With DFT-LDA, we obtain for 1T-TiSe2 (P-3m1) (-1% biaxial strain in the (0001) plane) a lowest zone-center optical phonon frequency (negative if imaginary) of 143.1 cm^-1.

Calculations on MnO2 (I4/m) (spins alternating (001) planes) with r²SCAN yield a V/N of 11.2 Å³ per atom. In the lab, MnO2 (I4/m) shows a volume of 11.43 Å³/atom (diffraction).